Calculated properties

crystal & space group & theory & result & measured \\
\hline
AlN & P4₂/mnm, tetragonal & GGA-PBEsol & elastic constant C44 100.4 GPa; Poisson's ratio (Hill average) 0.282; Vickers hardness (empirical estimate) 14.63 GPa; longitudinal speed of sound in a polycrystal 10.11 km/s; transverse speed of sound in a polycrystal 5.568 km/s; elastic Debye temperature 833.5 K & AlN (P63mc): Poisson's ratio 0.24 (ceramic, substrate material), Knoop hardness 12 GPa (295 K), longitudinal speed of sound 11 km/s, transverse speed of sound 6.396 km/s (single crystal, average of measured single-crystal elastic constants), Debye temperature 1150 K (298 K) \\
Ta₃Cu₂ & I4/mmm, tetragonal & EAM (force field) & elastic constant C44 66.96 GPa; Poisson's ratio (Hill average) 0.349 & - \\